SCAN+rVV10 gives NiAl in Pmmn a volume of 12.0 Å³ per atom. In the lab, NiAl (Pm-3m) shows a volume of 11.96 Å³/atom (diffraction). DFT (PBEsol) predicts that cubic Co3PtN in Pm-3m (biaxial ε_∥ = -1%, (001) plane) has a volume of 10.4 Å³ per atom.